Calculated properties

Li2MgS4Si (space group I-4), (001) in-plane biaxial strain of -2% by GGA-PBEsol (remark: doubtful) → directional harmonic mean hole mass ⟨1/m_h*⟩⁻¹ 1.836 mₑ
BaCd2Cs2Se4 (space group C2/m) by ωB97X → calculated bandgap energy 6.56 eV
MgCr2O4 (space group Fd-3m) by HSE (remark: not the ground state) → calculated bandgap energy 4.13 eV; vs measured: MgCr2O4 (Fd-3m): band gap 2.98 eV (nanostructure)
NbPt12Sb2Zr (space group I4/mmm) by GGA-PBEsol → E_form -0.49 eV atom⁻¹
Ag4Nb (space group C2/m), cell parameters taken from VAg4 by HSE → calculated bandgap energy 0.00 eV
Br2Cr2OS (space group Pmmn), under 0.5 GPa by rVV10 → max. atomic spin moment m_s 2.686 Bohr magnetons
beta-indium monoselenide, (0001) in-plane biaxial strain of -1% by SevenNet-l3i5+D3(BJ) (machine-learned potential) (remark: without LO-TO splitting) → ω_max(Γ) 216 cm-1; vs measured: unstrained InSe (P63/mmc): highest zone-centre phonon 226.7 cm⁻¹ (single crystal, Raman)
BaCl4Sn (space group P4/mmm) by AM05 → calculated lowest direct band-gap energy E_dir 3.342 eV
BFeY (space group P4/nmm), (001) in-plane biaxial strain of +1% by LDA (remark: doubtful) → atomic volume 15.2 Å^3/atom
CdPb2Te3 (space group I4/mmm) by GGA-PBEsol → E_form -0.31 eV atom⁻¹
Ni3Cu (space group I4/mmm) by EAM (force field) → atomic volume 11.1 Å^3/atom
diphosphorus trisulfide (space group P2_1/c), cell parameters taken from As2S3 by rev-vdW-DF2 → calculated lowest direct band-gap energy E_dir 1.956 eV
SSbU (space group P4/nmm) by MACE-MPA-0 (machine-learned potential) → atomic volume 23.0 Å^3/atom
β-cristobalite silica (space group I-42d), sheared by +6.75% between the [100] and [001] axes by r²SCAN → electron band mass 0.55 mₑ; vs measured: SiO2 (amorphous): electron mass 0.5 m_e (film, tunnelling effective mass, thermally grown thin oxide, Fowler-Nordheim tunnelling)
La2Ni2O7 (space group Fd-3m) by HISS → calculated bandgap energy 1.75 eV
Au2HgSiS3Se (space group Cm), on the lattice of Ag2HgSiS3Se by r²SCAN → B_0 39 GPa
KBeP (space group P63/mmc) by r²SCAN → atomic volume 20.8 Å^3/atom
AgAlSTe (space group I212121) by PET-OMat-S (machine-learned potential) → isotropic shear modulus μ (Hill approximation) 15.44 GPa, Hill Young's modulus E_H 41.46 GPa, Poisson's ratio (Voigt–Reuss–Hill average) 0.342, longitudinal sound velocity v_l (polycrystalline) 3.719 km s⁻¹, transverse sound velocity v_t of the polycrystalline aggregate 1.821 km s⁻¹, Debye temperature derived from elastic moduli 204.9 K
chalcopyrite AgGaSe2 (space group I-42d), at 4 GPa by HSE → calculated bandgap energy 1.60 eV; vs measured: AgGaSe2 (chalcopyrite, I-42d) at ambient pressure: band gap 1.83 eV (300 K)
Co4Ga3Sn (space group R-3m) by GGA-PBEsol → calculated bandgap energy 0.00 eV
HfMoSe6Sn (space group P3m1) by r²SCAN+rVV10 → calculated bandgap energy 0.00 eV
IrGa4Al (space group I4/mcm), -3.6% biaxial strain in the (001) plane by r²SCAN+rVV10 → atomic volume 15.7 Å^3/atom
VCo5Ga6 (space group Immm), +1% biaxial strain in the (010) plane by GGA-PBEsol → magnetic moment 0.24 Bohr magnetons per atom
FeO6Sr2Ta (space group Fm-3m) by GGA-PBEsol → E_form -2.68 eV atom⁻¹
LaMnSn2Ti (space group I-4m2) by AM05 (remark: doubtful: it includes the strain energy of another functional's geometry) → E_form -0.30 eV atom⁻¹
BaNiPb2 (space group Cmcm), +1% [100] uniaxial strain by r²SCAN → lattice parameter a 5.005 Å, b lattice parameter 18.84 Å, cell length c 4.832 Å, volumetric mass density 8.901 g/cm³, mean NN distance 2.868 Å, shortest bond length from Ba to its first coordination sphere 3.630 Å
Ge4YZr2 (space group Immm) by r²SCAN+SOC → electronic density of states near the Fermi level (within about 0.2 eV) 0.367 states/eV per atom
As2Ga3LiSe2 (space group P-4m2) by GGA-PBEsol → Debye temperature derived from elastic moduli 271.9 K
α-iron, -2.4% [111] uniaxial strain, lateral dimensions fixed by TPSS → magnetic moment 2.19 Bohr magnetons per atom; vs measured: unstrained Fe (bcc, Im-3m): saturation moment per atom 2.219 μB
C12H11Cl3CoN6 (space group P-1), under 1 GPa by PBEsol+DMFT → calculated bandgap energy 2.44 eV
GeMn8 (space group I4/mmm), (001) in-plane biaxial strain of -0.8% by r²SCAN → atomic volume 10.8 Å^3/atom
AlN3Ti4 (space group P6_3/mmc), (0001) in-plane biaxial strain of -1.2% by GGA-PBEsol → lattice parameter a 2.930 Å, cell length c 23.42 Å, volumetric mass density 4.968 g/cm³, mean NN distance 2.155 Å, shortest bond length from N to its first coordination sphere 2.040 Å, maximum first-shell bond length around nitrogen 2.109 Å; vs measured: unstrained AlN3Ti4 (P63/mmc): density 4.6 g/cm³ (polycrystal, under 1 vol% TiN); unstrained AlN3Ti4 (hexagonal, P63/mmc): a = 2.99, c = 23.38 Å (298 K)